{"formula": "YRhH6", "sg": "R-3m", "xc": "revM06", "calculated band-gap energy [eV]": 3.66}
{"formula": "WMo2S2Se4", "sg": "Cm", "case": "+2.4% strain applied along the [010] axis", "xc": "HISS+SOC", "calculated band-gap energy [eV]": 1.32}
{"formula": "Y2CS", "sg": "P6_3/mmc", "xc": "r²SCAN", "calculated band-gap energy [eV]": 0.33}
{"formula": "Cs2KIrH6", "sg": "Fm-3m", "xc": "r²SCAN", "calculated band-gap energy [eV]": 3.03}
{"formula": "FeAu2Sb", "sg": "I4/mmm", "xc": "HSE", "remark": "not the ground state", "calculated band-gap energy [eV]": 0.00}
{"formula": "Li2MgCdAs2", "sg": "P-4m2", "xc": "GGA-PBEsol", "calculated band-gap energy [eV]": 0.77}
{"formula": "LiAlSnPbO6", "sg": "R3", "xc": "AM05", "calculated band-gap energy [eV]": 1.05}
{"formula": "NaLaSn2O6", "sg": "R3", "xc": "LDA", "calculated band-gap energy [eV]": 2.17}
{"formula": "Cs4Sn3PbSb4", "sg": "P3m1", "case": "-2.4% biaxial strain in the (10-10) plane, other dimensions held", "xc": "GW (G0W0 from r²SCAN)", "calculated band-gap energy [eV]": 0.44}
{"formula": "rhombohedral LAO", "sg": "R-3c", "case": "+1.6% strain applied along the [0001] axis", "experimental value": "unstrained LaAlO3 (perovskite, R-3c): band gap = 5.6 eV", "xc": "PBEsol+D3", "calculated band-gap energy [eV]": 3.72}
{"formula": "Mg5CdZn2O8", "sg": "P4/mmm", "case": "at 5 GPa", "xc": "DD-r²SCANH", "calculated band-gap energy [eV]": 3.73}
{"formula": "NbWAu8", "sg": "Cmmm", "xc": "HSE03", "calculated band-gap energy [eV]": 0.00}
{"formula": "indium monosulfide", "sg": "Cmcm", "experimental value": "InS (orthorhombic, Pnnm): band gap = 2.11 eV (single crystal, 10 K, optical absorption)", "xc": "GGA-PBEsol", "calculated band-gap energy [eV]": 0.00}
{"formula": "Al3P2As", "sg": "P3m1", "xc": "LDA", "calculated band-gap energy [eV]": 1.21}
{"formula": "Ag2HgI4", "sg": "P-42m", "experimental value": "Ag2HgI4 (I-4): band gap = 2.45 eV (nanostructure, diffuse reflectance)", "xc": "HSE", "calculated band-gap energy [eV]": 2.07}
{"formula": "Mg2ZrO4", "sg": "C2/m", "xc": "M05", "calculated band-gap energy [eV]": 6.70}
{"formula": "Cd2AgZn", "sg": "P4mm", "case": "same cell size and shape as Au2AgZn", "xc": "HISS", "calculated band-gap energy [eV]": 0.00}
{"formula": "MgPb2Zn2Se5", "sg": "I-4m2", "xc": "HSE", "calculated band-gap energy [eV]": 0.96}
{"formula": "β-gallium(II) sulfide", "sg": "P6_3/mmc", "case": "[1-100]–[0001] shear strain: +3.6%", "experimental value": "unstrained GaS (beta polytype, hexagonal, P63/mmc): band gap = 2.59 eV (77 K)", "xc": "rVV10", "calculated band-gap energy [eV]": 1.06}
{"formula": "Sn5GeSi3C3", "sg": "Cm", "case": "+2% (010) biaxial strain", "xc": "r²SCAN+SOC", "calculated band-gap energy [eV]": 0.00}
{"formula": "Ti2V2CN3", "sg": "Imm2", "xc": "HSE", "calculated band-gap energy [eV]": 0.00}
{"formula": "MoZr2N", "sg": "Immm", "xc": "LAK", "calculated band-gap energy [eV]": 0.00}
{"formula": "GaBNP", "sg": "Pmc21", "xc": "BEEF-vdW", "calculated band-gap energy [eV]": 0.48}
{"formula": "TlGaCl6", "sg": "R-3", "xc": "DD-RSH-CAM", "calculated band-gap energy [eV]": 3.04}
{"formula": "Ba2HfTaO6", "sg": "P4/mmm", "xc": "HSE", "calculated band-gap energy [eV]": 0.00}
{"formula": "CaIrSn3", "sg": "I4mm", "xc": "r²SCAN+SOC", "calculated band-gap energy [eV]": 0.00}
{"formula": "rocksaline MgMoN2", "case": "+0.8% strain applied along the [11-20] axis", "xc": "HSE", "calculated band-gap energy [eV]": 1.21}
{"formula": "Ge2Si", "sg": "I4_1/amd", "case": "-1% (110) biaxial strain", "xc": "sX-LDA", "calculated band-gap energy [eV]": 0.56}
{"formula": "Ag2SiS2Te", "sg": "Imm2", "xc": "GGA-PBEsol", "calculated band-gap energy [eV]": 0.64}
{"formula": "half-Heusler LuNiSb", "sg": "F-43m", "case": "4 GPa", "xc": "GGA-PBEsol", "calculated band-gap energy [eV]": 0.21}
{"formula": "1T-platinum(IV) sulfide", "experimental value": "band gap = 0.95 eV", "xc": "M06-SX", "calculated band-gap energy [eV]": 1.36}
{"formula": "Al2S3", "sg": "Cc", "experimental value": "Al2S3 (wurtzite): band gap = 4.1 eV (298 K)", "xc": "r²SCAN+D3(BJ)", "calculated band-gap energy [eV]": 3.05}